Simulation summary

[r²SCAN+rVV10] tetragonal Hg2Cd3SeS4 (#119): volume = 26 Å³/atom
[r²SCAN] Sr2RhSe3F (Pca21): volume = 24 Å³/atom
[r²SCAN] orthorhombic Sr12Co4MnGa6IrAs6O18 (#21): volume = 15 Å³/atom
[HSE] RbNaCoMnSe3 (P212121): volume = 28 Å³/atom
[r²SCAN] triclinic Au3GaO4 (#2): volume = 14 Å³/atom
[r²SCAN] rhombohedral Ra2BaIrO6 (#148): volume = 17 Å³/atom
[r²SCAN+rVV10] monoclinic BiMo2O7(O3) (#11): volume = 14 Å³/atom; vs experiment: volume 14.95 Å³/atom (diffraction)
[r²SCAN+rVV10] monoclinic Ag2InSbO6 (#10): volume = 13 Å³/atom
[r²SCAN] monoclinic SrCaMoO5 (#14): volume = 16 Å³/atom
[r²SCAN] tetragonal V5Mn2Zn3 (#123): volume = 13 Å³/atom
[r²SCAN] MgMnO2 (R-3m): volume = 10 Å³/atom
[r²SCAN] tetragonal BaGdO (#129): volume = 35 Å³/atom
[r²SCAN] triclinic Pd3C2 (#2): volume = 13 Å³/atom
[r²SCAN] trigonal HfNbCu2 (#156): volume = 16 Å³/atom
[r²SCAN] monoclinic YGaO2 (#11): volume = 16 Å³/atom
[r²SCAN] Al2O3 (I4/m): volume = 13 Å³/atom; vs experiment: Al2O3 (R-3c): volume 8.47 Å³/atom (diffraction)
[r²SCAN] tetragonal MgAl3O (#129): volume = 14 Å³/atom
[r²SCAN] AlHfBO5 (P21/c): volume = 10 Å³/atom
[r²SCANh] tetragonal CaCu2O2 (#141): volume = 13 Å³/atom
[r²SCAN] rhombohedral Cs3Au3Bi2 (#166): volume = 39 Å³/atom
[r²SCAN] orthorhombic LaMoGa (#63): volume = 24 Å³/atom
[r²SCAN] trigonal GaHfN2 (#164): volume = 14 Å³/atom
[r²SCAN+rVV10] LiFeSeS (I212121): volume = 21 Å³/atom
[r²SCAN] cubic GeMoO4 (#198): volume = 16 Å³/atom